Simulation summary

| crystal | symmetry | case | method | remark | result | experimental value |
|---|---|---|---|---|---|---|
| SrAlGeH | P3m1, no. 156 | - | HSE06@PBE | - | theoretical smallest direct gap 1.718 eV | - |
| GaSe | - | two-dimensional (2D) nanosheet, biaxial strain ε∥ = +2.25% | DFT (r2SCAN) | - | ionization potential 6.0 eV | - |
| TiMo3N4 | P-6m2, no. 187 | - | DFT (PBEsol) | - | volume 10 Å³/atom | - |
| VNbO4 | Pmma | +3% uniaxial strain along [010] | DFT (PBEsol) | - | theoretical band gap 0.0 eV | - |
| Zr2Si | I4/mcm | on the lattice of Zr2Ga | DFT (PBEsol) | - | density of states within about 0.2 eV of the Fermi level 0.608 states/eV per atom | - |
| chalcopyrite CdSiAs2 | I-42d, no. 122 | (001)-plane biaxial strain: +4.5%, cell clamped out of plane | PET-OMat-S+D3(BJ) (machine-learned potential) | without LO-TO splitting | highest zone-center phonon 349 cm-1 | - |
| MgAu3 | P63/mmc, no. 194 | - | DFT (PBEsol) | without LO-TO splitting | highest zone-center phonon 244 cm-1 | - |
| 1T-VS2 | - | keeping the TaS2 lattice | vdW-DF-C09 | - | theoretical band gap 0.0 eV | - |
| ordered GeS0.25Se0.625Te0.125 | Pm, no. 6 | -2% uniaxial deformation along [100] | DFT (r2SCAN) | - | electron effective mass 0.28 m_e | - |
| Sr3YVO6 | C2/c, no. 15 | - | DFT (r2SCAN) | - | theoretical gap between filled and empty bands at the mesh's k-points, which can be wider than the band gap (0 if under 0.1 eV) 0.74 eV | - |
| CoCu9Al2 | P-3m1, no. 164 | under an applied pressure of 2.5 GPa | DFT (PBEsol) | - | lattice constant a 4.030 Å; lattice constant c 9.849 Å; density 8.208 g/cm³; mean distance to the nearest neighbour 2.437 Å; mean distance from the Co site to its 8 nearest neighbours 2.450 Å | - |
| NbTa2O6 | P-3m1, no. 164 | - | DFT (r2SCAN) | - | density of states within about 0.2 eV of the Fermi level 0.532 states/eV per atom | - |
| wurtzite CuCl | P63mc, no. 186 | - | PET-OMat-S (machine-learned potential) | - | volume 20 Å³/atom | volume = 21.25 Å³/atom (diffraction) |
| ordered Mg0.25Zn0.75O | Cm, no. 8 | - | PBE+D3(BJ) | - | hole mass (harmonic mean over directions) 0.664 m_e | - |
| HfZr2SiO8 | C222, no. 21 | - | DFT (PBE) | doubtful | hole mass (harmonic mean over directions) 3.608 m_e | - |
| In2TeS | P4/mmm | - | DFT (r2SCAN) | - | density of states within about 0.2 eV of the Fermi level 0.468 states/eV per atom | - |
| Al2GaNAs2 | Immm, no. 71 | under an applied pressure of 2 GPa | DFT (PBEsol) | - | density of states within about 0.2 eV of the Fermi level 0.224 states/eV per atom | - |
| hexagonal perovskite RbNiCl3 | - | +1% uniaxial deformation along [0001] | PBE+U | - | magnetic moment 0.4 μB/atom | - |
| ordered Ge0.5Si2.5N4 | Pm, no. 6 | - | PET-MAD-S 1.6 (machine-learned potential) | - | volume 11 Å³/atom | - |
| ScTaSbP | P-6m2 | P-6m2 order with 35% unlike pairs | MACE-MPA-0 (machine-learned potential) | - | energy relative to the P-6m2 order with 30% unlike pairs -7.409 meV/atom | - |
| ordered Ta1.5Nb0.5O5 | Amm2, no. 38 | (001)-plane biaxial strain: -3.6%, cell clamped out of plane | HSE06@PBE | - | theoretical smallest direct gap 5.028 eV | - |
| PbZnS2 | P3m1, no. 156 | - | revPBE | - | electron effective mass 0.46 m_e | - |
| PdPt3Se3Te | Pm | - | DFT (r2SCAN) | - | formation energy -0.3 eV/atom | - |
| ordered AuIn1.25Ga0.75 | P-43m, no. 215 | - | DFT (PBEsol) | - | formation energy -0.2 eV/atom | - |